First-principles data

formula  space group  system  theory  remark  result  measured
(11-20) SrCoAsO<sub>6</sub> surface  P312  4.9 Å thick film  PBEsol  -  largest spin moment on one atom 1.092 μB  -
åkermanite-type Sr<sub>2</sub>CuSi<sub>2</sub>O<sub>7</sub>  -  -  Hartree-Fock  -  largest spin moment on one atom 0.941 μB  -
(110) Fe<sub>5</sub>Co<sub>3</sub>PdNi surface  P4mm  7.6 Å thick film  PBEsol  -  largest spin moment on one atom 2.989 μB  -
(10-11) BaFe<sub>2</sub>H<sub>6</sub> surface  P6/mmm  12.3 Å thick film  HISS  -  largest spin moment on one atom 2.986 μB  -
(110) In<sub>2</sub>V<sub>2</sub>O<sub>7</sub> surface  C2/m  5.1 Å thick film  HSE06  -  largest spin moment on one atom 0.308 μB  -
Ba2BiTaO6  C2/m  Ge substituting for Ta, 1 in 4  r2SCAN+rVV10  -  largest spin moment on one atom 0.049 μB  -
(001) trirutile-type nickel tantalate surface  -  9.0 Å thick film  r2SCAN  -  largest spin moment on one atom 1.689 μB  -
Sc<sub>2</sub>IrBiO<sub>8</sub>  Cmmm  -  optB88-vdW  not the ground state; doubtful: the moment doesn't fit the electron count, so bands are partly filled on this k-mesh  largest spin moment on one atom 0.887 μB  -
NaAl<sub>23</sub>N<sub>24</sub>  R3  -  optB88-vdW  -  largest spin moment on one atom 0.331 μB  -
(10-10) γ-manganese(II) selenide surface  -  3.6 Å thick film  PBEsol  not the ground state  largest spin moment on one atom 4.236 μB  -
IrNi<sub>3</sub>Cu<sub>2</sub>  P-3m1  -  MVS  doubtful  largest spin moment on one atom 0.968 μB  -
La<sub>4</sub>FeCo<sub>3</sub>Sn<sub>4</sub>N<sub>4</sub>  I-42m  -  HSE06  doubtful  largest spin moment on one atom 2.877 μB  -
T′-La2CuO4  I4/mmm  Mo substituting for La, 1 in 10  r2SCAN  doubtful: the result may have an error that comes from the set-up or the analysis  largest spin moment on one atom 0.461 μB  -
Mg<sub>2</sub>VI<sub>6</sub>  P-31m  ultrathin sheet, thickness of 2 layers  r2SCAN+D3(BJ)  -  largest spin moment on one atom 2.782 μB  -
SrLa2SnO6  P21/c  Nb substituting for Sn, 1 in 4  r2SCAN  doubtful  largest spin moment on one atom 0.486 μB  -
Sr2Fe2OSe2F2  I4/mmm  (100) surface, 6.0 Å film  HSEsol  -  largest spin moment on one atom 3.344 μB  -
UBiTe  P4/nmm  -  HSE06  -  largest spin moment on one atom 2.790 μB  -
WCl3Br  C2/m  Se substituting for Br, 1 in 6  r2SCAN+D3(BJ)  -  largest spin moment on one atom 0.250 μB  -
MnPtS<sub>2</sub>O<sub>8</sub>  C2/m  -  HSEsol  -  largest spin moment on one atom 4.560 μB  -
(001) Ca<sub>3</sub>FeN<sub>3</sub> surface  Cmcm  12.4 Å thick film  HSE06  -  largest spin moment on one atom 2.421 μB  -
α-nickel molybdate  C2/m  -  SCAN+rVV10  -  largest spin moment on one atom 1.660 μB  ordered moment = 1.45 μB (for Ni, 1.5 K, neutron powder diffraction)
NiC<sub>2</sub>N<sub>2</sub>S<sub>2</sub>  C2/m  -  PBEsol+SOC  -  largest spin moment on one atom 1.289 μB; largest orbital moment on one atom, in size 0.102 μB  ordered moment = 1.75 μB (for Ni, 1.5 K, neutron powder diffraction)
MnZn2O3  Cc  -  r2SCAN+rVV10  -  largest spin moment on one atom 4.098 μB  -
NaCl-type thulium monosulfide  -  -  PBEsol+SOC  -  largest spin moment on one atom 1.035 μB; largest orbital moment on one atom, in size 1.989 μB  ordered moment = 4 μB (for Tm)
RbMgCrF<sub>6</sub>  P312  -  r2SCAN+rVV10  -  largest spin moment on one atom 2.551 μB  -
(100) KNaSmNbO<sub>5</sub> surface  P4/nmm  5.6 Å thick film  HISS  -  largest spin moment on one atom 4.857 μB  -
(11-20) TlCrVI<sub>6</sub> surface  P312  3.5 Å thick film  TASK  -  largest spin moment on one atom 3.964 μB  -
SrFeRhAs2  I-4m2  (100) surface, 4.0 Å film  r2SCAN  -  largest spin moment on one atom 2.756 μB  -
(110) MnSn<sub>4</sub>Te<sub>5</sub> surface  I4  13.8 Å thick film  EV93  not the ground state  largest spin moment on one atom 4.282 μB  -
barium nickelate  P6<sub>3</sub>mc  Ti-on-Ba substitution, site fraction 1/6  PBEsol+U  doubtful: this method may have relaxed the cell to another structure than the given one  largest spin moment on one atom 0.913 μB  -
LiMnSb  P4/nmm  neutral H in an interstitial position, 24-atom supercell  PBEsol  doubtful  largest spin moment on one atom 3.780 μB  -
Ba<sub>5</sub>Cr<sub>5</sub>O<sub>14</sub>  P-3m1  Mo-on-Cr substitution (site 3 of 3), site fraction 1/5  HSE12  not the ground state; doubtful  largest spin moment on one atom 2.871 μB  -